LAK gives tetragonal rutile O₂Sn a calculated direct band gap of 1.928 eV. In the lab, it shows a band gap of 3.8 eV (rutile, powder, UV-vis-NIR diffuse reflectance). vdW-DF-cx gives Ba₂O₉Sn₃Sr (P2/m, no. 10) (at the lattice parameters of Ba₂SrTi₃O₉) a calculated direct band gap of 2.733 eV. r2SCAN predicts that rhombohedral BiFeO₃ (P = 7.5 GPa) has a calculated direct band gap of 1.837 eV. HSE06 predicts that Sn2TiSiO8 (I-4m2) has a calculated direct band gap of 3.973 eV. GLLB-SC gives tetragonal BaO₃Ti (ε_biax = -0.75% in the (001) plane) a calculated direct band gap of 4.166 eV. In the lab, unstrained BaO3Ti (tetragonal, P4mm) shows a smallest direct gap of 3.13 eV (single crystal, 298 K, from k^2 extrapolation, optical absorption edge). PBE0 predicts that YPbPI2 (P-6m2) has a calculated direct band gap of 1.993 eV. PBEsol0 predicts that AgAuHgSiS4 (I-4) has a calculated direct band gap of 1.595 eV. HSE06 gives As₄Au₆K₃Na₃ (Cm, no. 8) a calculated direct band gap of 0.851 eV. PBE gives In2Al2AsPSb2 (Pmm2) (-1.5% uniaxial strain along [100]) (remark: doubtful: the gap is so narrow that the bands may be crossed or inverted) a calculated direct band gap of 0.019 eV. RPBE predicts that Ba2HfPbO6 (P4/mmm) (+1.2% uniaxial strain along [001]) has a calculated direct band gap of 0.779 eV. HSE06@PBE gives ordered Hf₀.₂₅Zr₀.₇₅S₂ (P-42m, no. 111) (P = 6 GPa) a calculated direct band gap of 2.034 eV. PBEsol predicts that In₃Ru (P4₂/mnm, no. 136) (uniaxial [001] strain of +3%) has a calculated direct band gap of 0.613 eV. rVV10 predicts that 2H-MoTe₂ (P6₃/mmc, no. 194) (uniaxial ε_[1-100] = +3.6%, ε⊥ = 0) has a calculated direct band gap of 0.823 eV. In experiments on unstrained MoTe2 (P63/mmc), the smallest direct gap is 1.06 eV (spectroscopic ellipsometry). PBE gives hexagonal La2O3 (P-3m1) (+2% uniaxial strain along [0001]) a calculated direct band gap of 3.970 eV. When La2O3 (C-form, Ia-3) is measured, the optical gap is 5.6 eV (film, onset of strong absorption, UV absorption edge). HSE06 gives ordered Sn₁.₅Ge₁.₅N₄ (R-3m, no. 166) (ε_biax = +2.25% in the (0001) plane) a calculated direct band gap of 1.853 eV. HSE06 gives O₁₁Pb₉Ti (P4, no. 75) a calculated direct band gap of 2.697 eV. LDA gives GeSi₅ (Cm, no. 8) (ε_biax = +2.4% in the (001) plane) a calculated direct band gap of 0.412 eV. r2SCAN predicts that vacancy-ordered double perovskite Cl₆Cs₂Sn (+1.5% biaxial strain parallel to (001), zero out-of-plane strain) has a calculated direct band gap of 3.231 eV. In experiments on unstrained Cl6Cs2Sn (Fm-3m), the optical gap is 4.66 eV (diffuse reflectance). HSE06 predicts that Ge₂S₃Sb₂Se₂ (P3m1, no. 156) has a calculated direct band gap of 0.545 eV. GFN1-xTB (tight binding) predicts that GeSi₂ (I-4m2, no. 119) (uniaxial [001] strain of +1%) has a calculated direct band gap of 0.589 eV. rev-vdW-DF2 predicts that MnPSe₃ (C2/m, no. 12) (at the lattice parameters of MnPS₃) (remark: doubtful: the gap is so narrow that the bands may be crossed or inverted) has a calculated direct band gap of 0.145 eV. In the lab, unstrained MnPSe3 (rhombohedral van der Waals layered, R-3) shows a band gap of 2.27 eV (optical absorption). PBEsol gives Al₂BaO₆Zr (I-42m, no. 121) a calculated direct band gap of 2.964 eV. HSE06 predicts that Al₂O₆ScY (P-3m1, no. 164) (+2.4% biaxial strain parallel to (10-10), zero out-of-plane strain) has a calculated direct band gap of 5.630 eV. mBJ predicts that AlO₃Y (R-3, no. 148) has a calculated direct band gap of 6.331 eV. PBEsol gives O₆PbSrTi₂ (Amm2, no. 38) (ε_biax = -2% in the (001) plane) a calculated direct band gap of 2.042 eV. HSEsol gives a two-dimensional crystal of Cd₂ClP a calculated direct band gap of 0.699 eV. GFN1-xTB (tight binding) predicts that AlB₃N₄ (Imm2, no. 44) (P = 0.5 GPa) (remark: doubtful: it relaxed to a cell whose proportions differ from the given one's by over 8%) has a calculated direct band gap of 1.327 eV. GW (G0W0@PBEsol) gives wurtzite CdS (P6₃mc, no. 186) a calculated direct band gap of 1.985 eV. Measurements on it find a band gap of 2.4 eV (bulk). r2SCAN gives Ge₂Sc₂Te₅ (P-3m1, no. 164) a calculated direct band gap of 0.827 eV. HSE06@PBE gives ordered Cd₀.₅Zn₀.₅Te (P-4m2, no. 115) (-3% biaxial strain parallel to (001), zero out-of-plane strain) a calculated direct band gap of 1.669 eV. HSE06@PBE gives AlGa₂Sb₃ (Imm2, no. 44) a calculated direct band gap of 1.144 eV. PBEsol0 gives ordered CdS₀.₇₅Se₀.₂₅ (Pmm2, no. 25) a calculated direct band gap of 2.181 eV.